First-principles data

a fit to the RPA's screening (on r²SCAN's bands) predicts that triclinic Sr3HgHf2Zr2O12 (P1, triclinic) has an inverse screening length of 1.42 Å⁻¹.

r2SCAN predicts that rhombohedral ordered ScZr0.8Ti0.2CoNiAs2 (R3m, rhombohedral) has a formation energy per atom of -0.94 eV atom⁻¹.

the bands' velocities (r²SCAN, with PBEsol's spin-orbit correction) gives tetragonal Mg4RhPt (I422, tetragonal) (spin-orbit: if heavy) an intraband plasma energy at the r2SCAN level of 5.63 eV.

r²SCAN0 predicts that monoclinic Ca2Hf3O8 (C2/m, monoclinic) has a formation energy per atom of -3.67 eV atom⁻¹.

r2SCAN predicts that hexagonal LaNiAsO6 (P6_322, hexagonal) has a formation energy per atom of -2.00 eV atom⁻¹.

HSE06 gives Cd2GaAsS2 (P3m1) a calculated direct gap E_g^dir of 1.49 eV and a calculated band gap including spin-orbit coupling of 1.39 eV.

r²SCAN+DMFT at 600 K with no U on the anions, paramagnetic, at long wavelengths predicts that VO (C2/m) (double counting: following, bands: r2scan, kelvin: 600, wavelength: 633) has a DMFT refractive index n in the long-wavelength limit of 2.55.

HSE06 predicts that Al2O2Se (Cmc21) has a calculated direct gap E_g^dir of 3.05 eV and a calculated band gap including spin-orbit coupling of 3.00 eV.

r2SCAN gives hexagonal CoTi3I2 (P6_3mc, hexagonal) a formation energy per atom of -0.33 eV atom⁻¹.

HSE06, on the structure from r²SCAN gives tetragonal lithium carbodiimide (I4/mmm, tetragonal) a HSE06 electronic dielectric constant of 2.61.

r²SCAN+D4 predicts that monoclinic Bi2Ge4Se5S2 (Cm, monoclinic) has a formation energy per atom of -0.28 eV atom⁻¹.

r²SCAN+U gives orthorhombic NiTi2O5(1 1 0) (Cmcm, orthorhombic) a surface formation energy of 0.81 J/m2.

r2SCAN predicts that chalcopyrite CdGeP2 (I-42d) has a volumetric mass density of 4.57 g cm⁻³, an E_compound − E_competing phases of -18 meV per atom and an energy of cohesion of 3.10 eV atom⁻¹. In experiments on CdGeP2 (I-42d), the density is 4.48 g/cm³ (chalcopyrite).

r2SCAN predicts that trigonal Ta7Ru5 (P-3m1, trigonal) has a formation energy per atom of -0.34 eV atom⁻¹.

Boltzmann equation in PET-MAD, on a structure that the potential relaxed and DFT didn't, with Se's mass set to 32.1 gives rhombohedral ordered MgSe0.5S0.5 (R-3m, rhombohedral) (temperature: 300, mass of: Se, mass: 32.1) a relative coherence contribution to the lattice thermal conductivity at 300 K (BTE, machine-learned potential, mass of one element modified) of 4.53 %, a MLP-BTE ratio of four-phonon to total scattering for heat-conducting modes at T = 300 K, with the mass of one atomic species altered of 20.2 %, a κ-weighted median phonon MFP at 300 K with mass substitution on one element (Boltzmann transport, ML force field) of 9.5 nm, a phonon BTE thermal conductivity in the a direction at 300 K from an ML potential with a modified mass for one atomic species of 7.31 W/m-K, a BTE-calculated LTC along the b axis at 300 K using a machine-learned force field with one element assigned a different mass of 7.31 W/m-K and a lattice thermal conductivity along the c axis at 300 K (BTE, machine-learning potential) with the atomic mass of one element changed of 8.51 W/m-K.

r2SCAN gives orthorhombic calcium metagermanate perovskite a mean atomic volume of 10.4 Å³ per atom. In experiments on it, the volume is 10.32 Å³/atom (diffraction).

HSEsol gives rhombohedral TlCaF3 (R3c, rhombohedral) a mean atomic volume of 17.2 Å³ per atom.

vdW-DF-cx gives orthorhombic Ta3WS8 (Imm2, orthorhombic) a mean atomic volume of 18.4 Å³ per atom.

r2SCAN predicts that orthorhombic RhIr2Sn3 (Pmc2_1, orthorhombic) has a mean atomic volume of 19.7 Å³ per atom.

r2SCAN predicts that hexagonal LuPtSn (P-62m, hexagonal) has a calculated bandgap of 0.00 eV.

r²SCANh predicts that monoclinic NaNbO2F2 (P2_1, monoclinic) has a calculated bandgap of 4.41 eV.

HSE06 predicts that orthorhombic Ca2CdBi2 (Pnma, orthorhombic) has a calculated direct gap E_g^dir of 0.55 eV.

r²SCAN+U gives tetragonal K2CuNpO6 (I4/m, tetragonal) a formation energy per atom of -2.06 eV atom⁻¹.

Boltzmann transport at a constant relaxation time (r²SCAN's bands fitted to HSE06's, with spin-orbit coupling) predicts that tetragonal ZnAl2GeN4 (I-4, tetragonal) (temperature: 600, bands: hse06, doping: 21) has a peak thermoelectric power factor (PF) for electrons at 600 K with a constant relaxation time of 10 fs of 6.1 μW/(cm K²), a peak thermoelectric power factor (PF) for electrons along the most favorable axis at 600 K with a constant relaxation time of 10 fs of 6.3 μW/(cm K²), an n-type power factor anisotropy at 600 K (best-axis peak over worst-axis value at the same doping) of 1.1, a Seebeck coefficient at 600 K and a hole concentration of 10²¹ cm⁻³ in the constant relaxation time approximation of 216 uV/K, an inertial (conductivity) effective mass at 10²¹ holes/cm³ and 600 K of 1.52 m₀ and a N_v*K* at 600 K for a hole density of 10²¹ cm⁻³ of 6.9.

DD-r²SCANH with spin-orbit coupling predicts that CdZnSi2As2P2 (P1) has a calculated bandgap of 1.97 eV.

r2SCAN gives hexagonal LiRu7Rh4 (P-6m2, hexagonal) (ISPIN = 1) a volumetric mass density of 11.47 g cm⁻³, an energy of cohesion of 5.63 eV atom⁻¹ and a N(E_F) of 0.834 per eV per atom.

r²SCAN+rVV10 gives rhombohedral InGe2SbTe6 (R3, rhombohedral) a magnetic moment per atom of 0.00 μB per atom.

r2SCAN gives rhombohedral Mg7B10O2 (R-3m, rhombohedral) a formation energy per atom of -0.75 eV atom⁻¹.

PBEsol predicts that Ni2InP (Pmmn) has an electron-phonon resistivity at 300 K along the direction of highest conductivity of 14.66 μΩ·cm, a resistivity anisotropy ρ_max/ρ_min of 3.27, a resistivity due to phonon scattering at 77 K, calculated with Ziman's formula of 4.30 μΩ·cm, a relative temperature coefficient of the electron-phonon resistivity, d(ln ρ)/dT, at 300 K of 0.356 % per K, a Drude scattering time τ at 300 K of 9.1 fs and a plasma frequency (PBEsol) of 4.81 eV.

r²SCAN with the coupling to phonons gives ZrNbN (P4/nmm) (spin-orbit: if heavy) a γ (r2SCAN, with SOC correction if any) of 4.67 mJ/(mol K²).

GW (G₀W₀@r²SCAN) predicts that tetragonal magnesium silver antimonide (I-4c2, tetragonal) (start: r²SCAN) has a calculated bandgap of 0.32 eV. In the lab, it shows a band gap of 0.16 eV (estimate from experiment).

r²SCAN+rVV10 gives rhombohedral hafnium oxysulfide (R3m, rhombohedral) a magnetic moment per atom of 0.00 μB per atom.